Simulation summary

compound, symmetry, case, experiment, theory, remark, result
hexagonal MoRu(11-20) surface, P-6m2, 8.2 Å film, -, GGA-PBEsol, -, surface energy 2.93 J/m²
rhombohedral MgMnS3, R-3, "chromium atom occupying a manganese lattice site, 1 in 6", -, LDA, -, net spin moment of the cell 0.933 μB; largest spin moment on one atom 2.485 μB
rhombohedral Bi(0001) surface, -, 15.5 Å film, "bulk Bi (R-3m): smallest direct gap 0.01 eV (0 K, L-point gap of a semimetal, indirect band overlap)", LDA, -, theoretical band gap 0.00 eV
rhombohedral Li2TaNbO6, R3, "zinc atom occupying a lithium lattice site (site 1 of 2), 1 in 8", -, GGA-PBEsol, -, substitution energy 2.94 eV
monoclinic NbAs2(100) surface, C2/m, 8.1 Å film, -, GGA-PBE, doubtful: it includes the strain energy of another functional's geometry, surface energy 1.43 J/m²
Ga6TeSe2S3, -, freestanding sheet, -, LDA, doubtful, ionization potential 5.87 eV
trigonal In6AsSb5, P3m1, "tin atom occupying an antimony lattice site (site 4 of 5), 6.67% Sn", -, PBEsol+D3(BJ), -, theoretical gap between filled and empty levels 0.000 eV
hexagonal CrSn2(0001) surface, P6422, 5.0 Å film, -, SevenNet-0 (machine-learned potential), -, surface energy 0.25 J/m²
simple cubic Ge(001) surface, -, 13.5 Å film, "Ge (diamond, Fd-3m): work function 4.7 eV ((001) face, UPS)", LDA, -, work function 4.62 eV
AgCuAl2, P-6m2, "(11-20) surface, 7.1 Å film", -, GGA-PBEsol, -, surface energy 1.02 J/m²
tetragonal In5P2As2Sb(100) surface, I-4m2, 8.6 Å film, -, revTPSS, doubtful: it includes the strain energy of another functional's geometry, surface energy 0.45 J/m²
cubic Cd4SO3, P-43m, -, -, optB88-vdW, doubtful: it includes the strain energy of another functional's geometry, energy of mixing from CdO and CdS in the F-43m structure 41.89 meV/atom
FeB-type TiSi, -, "tantalum atom occupying a titanium lattice site, 25% Ta", -, GGA-PBE, -, density of states within about 0.4 eV of the Fermi level 0.454 states/eV per atom
WC-type TaN(11-20) surface, -, 7.3 Å film, -, GGA-PBE, doubtful: it includes the strain energy of another functional's geometry, surface energy 3.13 J/m²
orthorhombic LaZnPt4, Cmmm, -, -, GGA-PBE, doubtful: it includes the strain energy of another functional's geometry, energy of mixing from LaZn5 and LaPt5 in the P6/mmm structure -168.6 meV/atom
monoclinic SiSe2, C2/c, -, SiSe2 (Ibam): volume 28.25 Å³/atom (diffraction), r²SCAN+D3(BJ), -, volume 28.0 Å³ per atom